DFT results

At the PET-OMAD-S (machine-learned potential) level, GeHfO₈Si₂ in No. 143 (+1.6% (0001) biaxial strain) shows an atomic volume of 19 Å³/atom.
At the DFT (PBEsol) level, SrSnO3 in Imma shows an electron effective mass of 0.35 m₀.
At the DFT (PBEsol) level, In4Hf2GeO12 in P1 shows an atomic volume of 12 Å³/atom.
According to MACE-MPA-0 (machine-learned potential), Co₆FePd in No. 25 (remark: without LO-TO splitting) has a top zone-centre optical mode of 260 cm⁻¹.
At the GLLB-SC level, PtSiS in Pca21 shows an electron effective mass of 0.27 m₀.
At the HSE06 hybrid DFT level, Be₂MgS₅Zn₂ in No. 160 (R3m-ordered, unlike-pair fraction 10%) shows a density ρ of 3.057 g/cc, a mean distance to the closest neighbouring atom of 2.219 Å, a unit-cell edge length a of 3.697 Å and a unit-cell edge length c of 91.81 Å.
According to r2SCAN meta-GGA, Li5MnPt6 in Immm (remark: not the ground state) has a density ρ of 12.63 g/cc, a mean distance to the closest neighbouring atom of 2.649 Å, a unit-cell edge length a of 3.866 Å, a lattice parameter b of 7.428 Å, a unit-cell edge length c of 11.54 Å and a mean bond length between the Li site and its 12 nearest neighbours of 2.694 Å.
According to TPSS, OsS₂ (osmium disulfide) in No. 58 has a calculated band gap of 0.2 eV. In experiments on OsS2 (Pa-3), the optical gap is 2.0 eV (298 K).
According to r2SCAN+D3(BJ), SiCl₄ (silicon tetrachloride) in No. 217 (pressure: 2 GPa) has an electron effective mass of 0.89 m₀.
At the DFT (PBEsol) level, scheelite-type yttrium orthovanadate in No. 88 (pressure: 3 GPa) shows an atomic volume of 11 Å³/atom. Measurements on YVO4 (I41/amd) at ambient pressure find a volume of 13.28 Å³/atom (diffraction).
At the PET-MAD-S 1.6 (machine-learned potential) level, BaAs in P-6m2 shows an arithmetic mean of the Voigt and Reuss shear moduli of 18.15 GPa, an isotropic Young's modulus in the Voigt–Reuss–Hill (VRH) scheme of 46.43 GPa, a C11 of 69.60 GPa, a C12 of 37.57 GPa, a C13 of 14.19 GPa and a C33 of 53.54 GPa.
According to revTPSS, BeLiP in No. 194 has a calculated smallest valence-to-conduction band gap at the same k-point of 2.112 eV.